Computed values

In the lab, AgAlS2 (I-42d) shows a band gap of 3.13 eV (single crystal, room-temperature gap). At the r2SCANh level, AgAlS2 (Fdd2) shows a computed band-gap energy of 3.14 eV.

According to PET-OMat-S (machine-learned potential), Ir2Rh4Al3Ge3 (Pmmm) has a shear modulus (VRH average) of 63.05 GPa, a Young's modulus (Voigt–Reuss–Hill average) of 170.1 GPa, a Poisson's ratio (Voigt–Reuss–Hill average) of 0.349, a speed of sound (longitudinal, polycrystalline) of 5.041 km/s, a transverse elastic wave velocity in the polycrystal of 2.426 km/s and a ΘD (elastic) of 335.8 K.

According to HSEsol, RhNiCu3Al5 (P4mm) (ε_biax = -2% in the (100) plane) has a computed band-gap energy of 0.00 eV.

According to DFT-PBEsol, BaMgPH (P4/nmm) (in the BaMgAsH lattice) has a shear modulus (VRH average) of 24.41 GPa, a Young's modulus (Voigt–Reuss–Hill average) of 59.20 GPa, an elastic constant C11 of 88.74 GPa, an elastic constant C12 of 6.68 GPa and an elastic constant C13 of 22.99 GPa.

At the AM05 level, CuAuBiSn2 (P3m1) shows a N(E) within ~0.2 eV of EF of 0.448 states/eV per atom.

At the DFT-r2SCAN level, MgAg4Sn (F-43m) shows a mean atomic volume of 19.6 Å^3/atom.

According to r2SCAN+D3(BJ), C5FeO5 (C2/c) (at 0.5 GPa) has a computed smallest valence-to-conduction band gap at the same k-point of 3.871 eV.

According to rVV10, SrPb2Br6 (R-3m) has a mean atomic volume of 35.7 Å^3/atom.

According to DFT-HSE06, BaSrPb4O6 (Amm2) has a conduction-band effective mass of 0.38 mₑ.

At the DFT-HSE06 level, RuCoAg2Al6 (P3m1) (ε_biax = -2.4% in the (10-10) plane) shows a N(E) within ~0.2 eV of EF of 0.275 states/eV per atom, a strain-induced change in total energy of 14.52 meV per atom and a mean in-plane stress (negative in compression) of -6.194 GPa.

At the DFT-HSE06 level, FePtAl2 (P4/mmm) shows a ΘD (elastic) of 460.9 K.

At the DFT-HSE06 level, HfCdMg2 (P4/mmm) shows a N(E) within ~0.2 eV of EF of 0.480 states/eV per atom, an avg. Fermi velocity vF of 5.951 10⁵ m/s, an elastic constant C11 of 83.71 GPa, an elastic constant C12 of 84.42 GPa, an elastic constant C13 of 42.05 GPa and an elastic constant C33 of 105.7 GPa.

According to DFT-r2SCAN, NiPtGe4 (P21212) has a N(E) within ~0.4 eV of EF of 0.362 states/eV per atom.

According to MACE-MPA-0 (machine-learned potential), Ba3Ta2CrO9 (P-3m1) (-1% uniaxial strain along [0001]) has a mean atomic volume of 13.9 Å^3/atom.

At the DFT-r2SCAN level, MoRu (R-3m) shows a N(E) within ~0.2 eV of EF of 0.980 states/eV per atom and an avg. Fermi velocity vF of 5.694 10⁵ m/s.

According to DD-r2SCANH, Ca2TeF2 (P-3m1) has a computed band-gap energy of 3.27 eV.

At the DFT-r2SCAN level, ZrNbFe2P2 (Pmn21) shows a mean atomic volume of 13.2 Å^3/atom.

According to DFT-PBEsol, Rh8Ge (I4/mmm) (ε_biax = -1.5% in the (110) plane) has a N(E) within ~0.2 eV of EF of 1.419 states/eV per atom, a strain-induced change in total energy of 5.446 meV per atom and a mean in-plane stress (negative in compression) of -4.703 GPa.

According to DFT-PBEsol, MgCdBe2Se4 (P3m1) has an elastic constant C13 of 38.47 GPa, an elastic constant C33 of 139.7 GPa, an elastic constant C44 of 9.60 GPa, a Poisson's ratio (Voigt–Reuss–Hill average) of 0.359, a speed of sound (longitudinal, polycrystalline) of 4.310 km/s and a transverse elastic wave velocity in the polycrystal of 2.022 km/s.

At the DFT-HSE06 level, CsTlTcFCl5 (P4mm) (remark: doubtful: it includes the strain energy of another functional's geometry) shows a relative energy E_rel (reference: Imm2 ordering) of -5.087 meV per atom.

At the r2SCAN+D3(BJ) level, WZr2S4Se2 (P-6m2) shows a mean atomic volume of 22.3 Å^3/atom.

At the SevenNet-0 (machine-learned potential) level, GaLuO3 (Cmcm) shows a formation enthalpy of -2.72 eV atom⁻¹.

At the MACE-MPA-0 (machine-learned potential) level, Fe3Zn (Immm) shows a ΘD (elastic) of 391.2 K.

According to DFT-r2SCAN, TiVFeCo (F-43m) (ε_biax = -1.6% in the (001) plane) has a mean atomic volume of 12.4 Å^3/atom.